Calculated properties

GGA-PBEsol predicts that W2Al intermetallic in P42/mnm, tetragonal has a density of states within about 0.4 eV of the Fermi energy of 0.529 states/eV per atom. SevenNet-l3i5 (machine-learned potential) predicts that hexagonal-diamond Ge in P63/mmc (+3.6% biaxial strain in the (0001) plane) has a frequency of the lowest Γ-point optical mode (negative values denote imaginary frequencies) of 67.02 1/cm. GGA-PBEsol predicts that Cd3SiO in Pm-3m, cubic has a V/N of 19 Å^3/atom. rigid-ion Morse (force field) predicts that BST50 (BaSrTi2O6) in Cm, monoclinic (remark: doubtful) has a V/N of 12 Å^3/atom. LDA predicts that ScBN2 in P-62m (remark: doubtful) has a density of states within about 0.4 eV of the Fermi energy of 0.109 states/eV per atom. GGA-PBE predicts that osmium disulfide (OsS2) in Pa-3, cubic (cell parameters taken from FeS2) has a speed of sound (longitudinal, polycrystalline) of 7.484 km/s, a vt (polycrystal) of 4.042 km/s and a Debye temperature (elastic) of 569.0 K. GGA-PBE predicts that ordered Hg0.5Zn0.5Te in P-4m2, tetragonal ((110) in-plane biaxial strain of +1.5%) has a lattice constant a of 4.517 Å, a length of lattice vector c of 6.552 Å, a mass density of 6.478 g/cm^3, an average nearest-neighbor distance of 2.751 Å, a shortest Hg–neighbor distance in the first coordination shell of 2.874 Å and a maximum first-shell bond length around mercury of 2.874 Å. GGA-PBE gives Al3GaP2As2 in Fmm2, orthorhombic a calculated minimum direct energy gap of 1.503 eV. PET-OMat-S (machine-learned potential) gives Ru2Ni2GeSi3 in Pm a V/N of 13 Å^3/atom. GGA-PBEsol predicts that cesium hexafluorosilicate (Cs2SiF6) in Fm-3m, cubic (uniaxial strain ∥ [111]: +1%) has a frequency of the lowest Γ-point optical mode (negative values denote imaginary frequencies) of 59.45 1/cm, a direction-averaged optical dielectric constant of 2.051, a long-wavelength refractive index n∞ averaged over polarisation directions of 1.432 and a birefringence Δn (ne − no) of 0.000. Experiment gives unstrained Cs2SiF6 (Fm-3m) a refractive index of 1.38 (at 589.3 nm). PET-OMat-S (machine-learned potential) gives Re2S3Se in R3m (remark: doubtful: it includes the strain energy of another functional's geometry) an E_f of -0.2 eV/atom. GGA-PBEsol gives B2 CoAl in Pm-3m a density of states within about 0.2 eV of the Fermi energy of 0.408 states/eV per atom and a ⟨vF⟩ of 3.010 10⁵ m/s. PET-OMat-S (machine-learned potential) gives BaEuAl8 intermetallic in Cmmm, orthorhombic an E_f of -0.3 eV/atom. GGA-PBEsol predicts that Ge2HfSiN4O2 in P1 (+2% uniaxial strain along [010]) has an electron effective mass of 0.44 m_e. GGA-PBEsol gives the cesium bismuth oxide CsBiO3 in Pm-3m, cubic (-2.4% [001] uniaxial strain, lateral dimensions fixed) (remark: doubtful) a density of states within about 0.2 eV of the Fermi energy of 0.580 states/eV per atom. MACE-MPA-0 (machine-learned potential) predicts that AsGaSe2Te in R3m (remark: doubtful: it includes the strain energy of another functional's geometry) has an E_f of -0.2 eV/atom.